barium strontium titanium oxide (BaSrTi2O6) [P4/mmm], +1.5% uniaxial strain along [001], other dimensions held by GGA-PBE → average electron effective mass 0.61 mₑ
lanthanum scandium aluminum oxide (LaScAl2O6) [P4/mmm] by GGA-PBE → average electron effective mass 0.81 mₑ
orthorhombic Ba2SiO4, at 6 GPa by GGA-PBE → average electron effective mass 0.63 mₑ
SnSSe [Cm], -2% biaxial strain in the (001) plane by PBE+D3(BJ) → average electron effective mass 0.30 mₑ
B3 ZnO, +5.4% shear strain between [001] and [110] by GGA-PBEsol → average electron effective mass 0.11 mₑ; vs observed: unstrained ZnO (wurtzite, P63mc): electron mass 0.28 m_e (isotropic)
cubic SrTiO3 [Pm-3m] by r²SCAN → average electron effective mass 0.60 mₑ; vs observed: electron mass 1.5 mₑ (a cyclotron mass, at a low temperature, by quantum oscillations, on electron-doped single crystals)
sodium aluminum telluride (NaAlTe2) [I4/mcm] by GGA-PBE → average electron effective mass 0.28 mₑ
wurtz-stannite Li2CdSnS4, +3.6% biaxial strain in the (001) plane by rev-vdW-DF2 → average electron effective mass 0.25 mₑ
chalcopyrite ZnGeP2 [I-42d] by GGA-PBE (remark: doubtful) → average electron effective mass 0.22 mₑ
hafnium zirconium oxide (HfZrO4) [Cmmm], +1.5% biaxial strain in the (001) plane by GGA-PBEsol (remark: doubtful) → average electron effective mass 0.85 mₑ
strontium calcium zirconium oxide (Sr2CaZr3O9) [Cmmm] by DFT-LDA → average electron effective mass 0.49 mₑ
NaBiO3 [C2/m] by LAK → average electron effective mass 0.37 mₑ